DFT results

formula & symmetry & case & experiment & method & remark & result \\
\hline
MgZrS$_2$ & P4/mmm & wavelength: 633, thickness: 10 & - & PBEsol & - & a* (+ red, − green) 4; CIELAB yellow-blue coordinate b* 24; metric chroma (C*) 25; fraction of incident solar radiation absorbed by a flat surface 37 %; T$_{vis}$ (daylight, 10 nm thick film) 65 %; width of the hyperbolic energy window 0.00 eV \\
spinel zinc aluminum selenide & - & - & ZnAl2Se4 (I-4): volume = 23.58 Å³/atom (diffraction) & HSE06 & - & cell volume per atom 21 A^3/atom \\
NaAcS$_2$ & R-3m & - & - & the Bethe-Salpeter equation (on r2SCAN's bands) & - & BSE binding energy of the lowest singlet exciton 0.511 eV; E(first bright exciton) − E(S$_1$) 0.000 meV; splitting between the lowest singlet and the first non-dark singlet 0.000 meV; total oscillator strength per unit volume of the lowest-energy bright exciton 0.27 per nm³; lowest bright exciton oscillator strength for optimally polarised light 0.4 per nm³; energy of the lowest singlet exciton relative to the lowest triplet 125.5 meV \\
ordered AgBr$_{0.5}$Cl$_{0.5}$ & R-3m & - & - & vdW-DF-cx & - & cell volume per atom 22 A^3/atom \\
Cs6Te2ClF & Fm-3m & - & - & the Bethe-Salpeter equation (on r2SCAN's bands) & - & BSE binding energy of the lowest singlet exciton 0.346 eV; E(first bright exciton) − E(S$_1$) 0.000 meV; total oscillator strength per unit volume of the lowest-energy bright exciton 2.05 per nm³; lowest bright exciton oscillator strength for optimally polarised light 2.1 per nm³ \\
HfSeS & F-43m & - & - & HSE06 & - & calculated smallest direct gap 0.99 eV \\
VO2F·H2O & Cm & - & - & at 0 K, r2SCAN+rVV10 & - & maximum r$_{ij}$^S 17.67 pm/V; maximum n³r (clamped) 128.3 pm/V; clamped (n³r/ε)_max with ε along the field 20.26 pm/V \\
SrAlSiH & P3m1 & - & - & r²SCAN & - & cell volume per atom 19 A^3/atom \\
KBa$_4$Zn$_2$Al$_3$Bi & P-6m2 & - & - & r²SCAN & - & r2SCAN electron-phonon resistivity at room temperature in the lowest-resistivity direction 25.81 micro-ohm cm; ρ$_{max}$/ρ$_{min}$ over crystal directions in r2SCAN 8.88; phonon contribution to the resistivity at 77 K (Ziman formula, r2SCAN meta-GGA) 7.04 micro-ohm cm; temperature coefficient of the phonon-limited resistivity at room temperature in r2SCAN 0.355 % per K; Drude relaxation time at room temperature (r2SCAN) 25.8 fs; unscreened plasma frequency ω$_p$ from the r²SCAN functional 2.28 eV \\
Ru2ZnB & Amm2 & - & - & r2SCAN with the coupling to phonons & - & r2SCAN Sommerfeld coefficient 5.07 mJ/(mol K²) \\
ZnBeGeO4 & Pnma & - & - & r²SCAN & - & enthalpy of formation -2.1 eV/atom \\
scandium chloride & R-3 & - & - & r2SCAN+rVV10 with independent particles and HSE06's gap & - & high-frequency dielectric constant ε$_∞$ in the independent-particle approximation 3.39; reciprocal dispersive power 28.8; polarization-dependent absorption edge shift 0.00 eV; optical absorption coefficient α at 589 nm 0.00 per μm \\
DySI & Pmmn & - & - & r2SCAN+D4 & without LO-TO splitting & highest optical phonon frequency at Γ 313 cm-1 \\
Y$_2$AsS & R-3m & - & - & r²SCAN & - & electrical resistivity of a square nanowire 8 nm wide at room temperature (r2SCAN) 38.8 micro-ohm cm; density × phonon-limited electrical resistivity at room temperature 92.9 μΩ cm g/cm³ \\
MgIrAl$_2$ & P4$_2$/mnm & - & - & PBE & - & lowest intraband plasma frequency over all polarization directions 1.81 eV; ω$_p$ (maximum over directions) 1.96 eV; root mean square Fermi velocity 2.63 10⁵ m/s; ρ$_{0λ}$ 55.2 10⁻¹⁶ Ω m²; ρλ along the best axis 45.2 10⁻¹⁶ Ω m²; (ρλ)_max (worst axis) 62.1 10⁻¹⁶ Ω m² \\
B2 thallium chloride & - & - & smallest direct gap = 3.41 eV (CsCl structure, 4.2 K, X6+ to X6-) & HSE06 & - & calculated smallest direct gap 2.78 eV \\
LiTaMoO6 & P-421m & - & - & r2SCAN with independent particles and G0W0's gap, where absorption reaches 1 per μm & by direct transitions alone, 0.62 eV above the indirect gap & threshold energy hν for an absorption coefficient of 1 per micron 4.74 eV \\
Na$_3$Pd$_4$P & P4/mmm & - & - & r²SCAN & - & enthalpy of formation -0.2 eV/atom \\
Li$_4$WO$_5$ & I4 & - & - & at 0 K, r2SCAN & - & maximum r$_{ij}$^S 6.42 pm/V; n³r^S in the optimum orientation 46.2 pm/V; max. n³r^S/ε (ε parallel to the field) 3.60 pm/V \\
CaLaReH$_6$ & F-43m & temperature: 300, bands: hse06, carriers: holes, doping: 19 & - & strained cells' levels (r2SCAN, without spin-orbit coupling) & - & deformation potential constant for holes 0.5 eV \\
NaMg$_4$AlP$_4$ & C2/m & - & - & LAK & - & enthalpy of formation -0.8 eV/atom \\
calcium monofluorophosphate & P-3m1 & - & - & r²SCAN & - & enthalpy of formation -3.1 eV/atom \\
sodium tetrafluoroaluminate & Cmcm & - & - & HSE06 & - & calculated energy gap 9.2 eV \\
ordered In$_{0.5}$Ga$_{0.5}$Te & P6$_3$mc & - & - & a calculation of effective masses (r2SCAN on HSE06+D3's structure, without spin-orbit coupling) & - & ⟨m$_h$*⟩ 0.23 m_0; electron density-of-states effective mass 0.57 m_0; minimum directional electron effective mass 0.25 m_0; largest principal value of the conduction-band effective mass tensor 0.26 m_0; energy separation to the next conduction band at the CBM 0.86 eV; density of states effective mass of holes m$_{dh}$ 0.43 m_0 \\
Ca$_4$Ru$_7$Sb$_6$ & Im-3m & - & - & r²SCAN & - & cell volume per atom 19 A^3/atom \\
Na3H3Se2S & P3m1 & - & - & r2SCAN+rVV10 & - & magnetic moment per atom 0.0 μB per atom \\
lithium metavanadate & C2/m & - & LiVO3 (C2/c): static permittivity = 20 (single crystal, along Z) & r2SCAN+rVV10 & - & static relative permittivity 15 \\
rocksaline MgMoN$_2$ & - & - & - & LDA & - & inverse absorption coefficient α⁻¹ at 30.4 nm from time-dependent density functional theory 11.0 nm; inverse absorption coefficient α⁻¹ at 58.4 nm from time-dependent density functional theory 7.5 nm; TDDFT reflectance at 30.4 nm 1.24 %; TDDFT reflectance at 58.4 nm 16.8 % \\
BiNi3S2 & I4/mmm & - & - & r2SCAN, from the Fermi surface & - & average plasma frequency ω$_p$ 4.20 eV \\
YBi$_2$O$_3$Cl$_3$ & C2/m & - & - & r2SCAN+D4 & - & calculated density 6.62 g/cc \\
Na$_2$ReNCl$_4$ & Imm2 & - & - & rev-vdW-DF2 & - & calculated density 3.33 g/cc; decomposition energy (negative if stable) 173 meV atom⁻¹ \\
MgPdAg & P6$_3$/mmc & - & - & r²SCAN & - & calculated density 8.03 g/cc; E$_{coh}$ 3.29 eV/atom; electronic DOS g(E$_F$) 0.308 per eV per atom \\